Computed values

According to LDA, Bi2TiAlO6 (space group P4/mmm) (remark: doubtful: it includes the strain energy of another functional's geometry) has a formation energy of -2.32 eV per atom. According to PBEsol, RbNaNiF4 (space group I4mm) has a magnetic moment of 0.29 μB per atom. At the SevenNet-0 (machine-learned potential) level, hcp Co (space group P63/mmc) (+1.2% (0001) biaxial strain) (remark: without LO-TO splitting) shows a highest zone-center phonon of 265 cm⁻¹. According to PET-MAD-S 1.6 (machine-learned potential), cubic K2Sn2O3 has a volume of 20.8 Å³ per atom. Measurements on K2Sn2O3 (R-3m) find a volume of 21.28 Å³/atom (diffraction). At the rigid-ion Morse (force field) level, MgSiO3 (space group C2/m) (+3% (100) biaxial strain) (remark: without LO-TO splitting) shows a highest zone-center phonon of 883 cm⁻¹. Measurements on unstrained MgSiO3 (R-3) find a highest zone-centre phonon of 802 cm⁻¹ (powder, 293 K, Raman spectroscopy). At the PBEsol level, ordered ScTa0.5Nb0.5O4 (space group P2) (uniaxial strain ∥ [100]: +1.2%) shows a longest distance from Ta to its first shell of neighbours of 2.130 Å and a mean transverse strain of -0.491 %. According to PBEsol, ordered Cs0.5K0.5SnCl3 (space group P4/mmm) has a volume of 33.2 Å³ per atom. According to r²SCAN, Ga4Al2N3Sb3 (space group Cm) (remark: doubtful) has a density of states within about 0.4 eV of the Fermi level of 0.220 states/eV per atom. According to r2SCAN0, MgSnO2 (space group P21/m) (uniaxial strain ∥ [010]: +1%) has a computed band gap of 3.53 eV. According to PBEsol, Zr4Co2In5 (space group P2/m) (+1.5% (001) biaxial strain) has a computed band gap of 0.00 eV. At the r²SCAN level, CsFeBr4 (space group P4/mmm) shows a largest spin moment on one atom of 3.789 μB. At the CHGNet 0.3.0 (machine-learned potential) level, CuAgCr2Ti2S8 (space group Imm2) (uniaxial strain ∥ [100]: +1%) shows a volume of 18.5 Å³ per atom. According to SevenNet-l3i5 (machine-learned potential), Ni (space group I4/mmm) has a volume of 10.8 Å³ per atom. Experimentally, Ni (Fm-3m) has a volume of 10.94 Å³/atom (diffraction). According to PET-OMAD-S (machine-learned potential), ordered In0.25Al0.75N (space group Cm) (uniaxial strain ∥ [001]: +0.5%) has a volume of 11.7 Å³ per atom. According to HSE06, a sheet of Mg2SiSe6S (ε_biax = -1.5% in plane) (remark: doubtful: the cells may differ in a second way, such as a distortion that only some of them made, so their differences needn't come from the stated change) has a computed band gap of 1.80 eV. At the PBE level, NbMo3N4 (space group P-6m2) (P-6m2-ordered, unlike-pair fraction 6%) shows a computed band gap of 0.00 eV. According to PBEsol, YIn2Cu3O6 (space group C2/m) has a volume of 14.1 Å³ per atom. At the r2SCAN+D3(BJ) level, CaFBr (space group P4/nmm) (fixed CaFCl cell) shows a computed smallest direct gap of 5.277 eV. According to MACE-MPA-0 (machine-learned potential), ordered Ta0.5Nb0.5N (space group P4/mmm) has a formation energy of -0.91 eV per atom. At the PBEsol level, CaCl2-type CaBr2 (space group Pnnm) shows a volume of 31.9 Å³ per atom. Experiment gives CaBr2 (Pnnm) a volume of 32.74 Å³/atom (diffraction). At the HSE06 level, ordered Hf0.25Ti0.75O2 (space group Immm) (under biaxial strain of +2.25% in the (001) plane, other dimensions fixed) shows a computed band gap of 3.38 eV. At the r²SCAN level, ordered NiSi0.25Ge0.75 (space group Pm) shows a density of states within about 0.2 eV of the Fermi level of 0.298 states/eV per atom. At the SCAN level, a sheet of BiSbSe3 shows a computed band gap of 0.76 eV. According to MACE-MPA-0 (machine-learned potential), Pd2GeSi (space group P21/m) has a formation energy of -0.50 eV per atom.